Formula; Symmetry; Case; Functional; Remark; Result; measured
HfV₅; P3̄m1; -; PBEsol; -; "in-plane ρλ product 7.957 10⁻¹⁶ Ω m²; (ρλ)_c 6.596 10⁻¹⁶ Ω m²; ν_H 0.417; polycrystalline longitudinal elastic wave velocity v_l 4.924 km/s; transverse wave speed c_T in a polycrystalline solid 1.861 km/s; elastic Debye temperature θ_D 259.0 K"; -
Ga3NAs2; P3m1; -; WC; -; DOS near E_F (about ±0.2 eV) 0.098 states/eV per atom; -
Cd₂Hg₂ZnSe₅; R3m; +2.4% equibiaxial strain in (101̄0); r2SCAN; -; strain perpendicular to the (101̄0) plane -2.583 %; -
HfZrS3Te; P3m1; -; LAK; -; DOS near E_F (about ±0.2 eV) 0.186 states/eV per atom; -
Ga3AlP3Sb; Amm2; -; GFN1-xTB (tight binding); -; bulk modulus K 68 GPa; -
MgPb₃S₄; C2/m; -; HSE06; -; computed minimum vertical band gap 1.867 eV; -
3R-molybdenum(IV) selenide; -; uniaxial strain ε = -0.75% along [112̄0]; HSE06+D3(BJ); -; computed bandgap 1.4 eV; MoSe2 (R3m): optical gap 1.54 eV (nanostructure, 1 layer, photoluminescence)
ScAlF₆; Fm3̄m; in the unit cell of YAlF₆; r2SCAN; without LO-TO splitting; top zone-centre optical mode 559 1/cm; -
SrAu₄In; F4̄3m; -; r2SCAN; -; "theoretical density 12.86 g/cc; average distance from each atom to its closest neighbor 2.984 Å; length of lattice vector a 7.997 Å; ⟨d_NN⟩ (Au site, 6-fold coordination) 2.828 Å"; -
Ta₂CoAl₃; R3̄m; uniaxial strain ε = -0.5% along [112̄0]; EAM (force field); doubtful: it relaxed to a cell whose proportions differ from the given one's by over 8%; "strain energy per atom 0.124 meV atom⁻¹; axial stress under uniaxial loading (tensile positive) -0.492 GPa"; -
Mo2TiSi3; Amm2; +0.75% uniaxial strain along [010]; MS-PBEl; -; "DOS near E_F (about ±0.2 eV) 0.147 states/eV per atom; strain energy per atom 0.735 meV atom⁻¹; axial stress under uniaxial loading (tensile positive) 2.385 GPa"; -
V₃Te; Pm3̄m; -; PBEsol; -; "DOS near E_F (about ±0.2 eV) 0.997 states/eV per atom; average electron speed at the Fermi level 2.758 10⁵ m/s; arithmetic mean of the Voigt and Reuss shear moduli 40.82 GPa; VRH-averaged elastic modulus E 114.0 GPa; elastic stiffness c11 195.4 GPa; elastic stiffness c12 177.8 GPa"; -
CdZnS2; Pmn21; on the lattice of HgZnS2; SevenNet-l3i5 (machine-learned potential); -; frequency of the lowest Γ-point optical mode (negative values denote imaginary frequencies) 48.77 1/cm; -
Rb₃TaS₂Se₂; Fmm2; -; HSE06; -; computed bandgap 3.3 eV; -
Sc5Au; C2/m; -; PBEsol; -; "arithmetic mean of the Voigt and Reuss shear moduli 33.79 GPa; VRH-averaged elastic modulus E 86.29 GPa; ν_H 0.277; polycrystalline longitudinal elastic wave velocity v_l 4.544 km/s; transverse wave speed c_T in a polycrystalline solid 2.524 km/s; elastic Debye temperature θ_D 298.7 K"; -
Ce₂N₂Te; P3̄m1; -; MGGAC; -; harmonic average of the effective mass of holes over crystal directions 0.879 m₀; -
kesterite-type Ag₂ZnGeSe₄; -; -; r2SCAN; -; "length of lattice vector a 6.006 Å; lattice parameter c 11.01 Å; theoretical density 5.599 g/cc; average distance from each atom to its closest neighbor 2.460 Å"; -
InAl₂SbAs₂; P3m1; -; r2SCAN0; -; computed bandgap 1.9 eV; -
Cr₇Ir; I4/mmm; -; LDA; doubtful; "DOS near E_F (about ±0.2 eV) 1.089 states/eV per atom; spin polarization near E_F 41.69 %; maximum atom-resolved spin moment 1.175 μ_B"; -
Mg₅Y; Cmmm; -; r2SCAN; -; "length of lattice vector a 4.562 Å; lattice constant b 13.34 Å; lattice parameter c 4.820 Å; theoretical density 2.382 g/cc; average distance from each atom to its closest neighbor 3.141 Å; minimum distance from Mg to its nearest neighbors 3.015 Å"; -
CdSnO2; I-42d; on the lattice of CdZnO2; OFR2; -; DOS near E_F (about ±0.2 eV) 0.254 states/eV per atom; -
Hf₃C₂F; P3̄m1; -; PBEsol; -; E_form -1.3 eV per atom; -
AlB3As4; R3m; at 10 GPa; PET-MAD-S 1.6 (machine-learned potential); -; cell volume per atom 15 Å^3/atom; -
LaAgCdSb₂; P3m1; strained +1.5% in shear between [112̄0] and [11̄00]; PBEsol; -; computed minimum vertical band gap 0.560 eV; -
ScAuZnAl; F4̄3m; -; WC; -; "DOS near E_F (about ±0.2 eV) 0.301 states/eV per atom; average electron speed at the Fermi level 7.987 10⁵ m/s"; -
Mg₆NbV₂Pb₃; C2/m; in the unit cell of Mg₆Ti₂NbPb₃; r2SCAN; without LO-TO splitting; top zone-centre optical mode 288 1/cm; -
In₅As₄Sb; R3m; uniaxial strain ε = +0.75% along [112̄0]; GFN1-xTB (tight binding); -; "strain energy per atom 0.016 meV atom⁻¹; axial stress under uniaxial loading (tensile positive) 0.145 GPa"; -
HfIn6; Fm-3m; -; r2SCAN; -; DOS near E_F (about ±0.2 eV) 0.438 states/eV per atom; -
Hf₂TiN₂; R3m; -; PET-MAD-S 1.6 (machine-learned potential); -; frequency of the lowest Γ-point optical mode (negative values denote imaginary frequencies) 58.83 1/cm; -
KBeSb; P63/mmc; -; PBEsol; -; elastic Debye temperature θ_D 294.9 K; -
Lu2Ni2GeSi; P-6m2; -; WC; doubtful: it includes the strain energy of another functional's geometry; E_form -0.8 eV per atom; -
B2 PtAl; Pm3̄m; -; PBEsol; without LO-TO splitting; top zone-centre optical mode 224 1/cm; -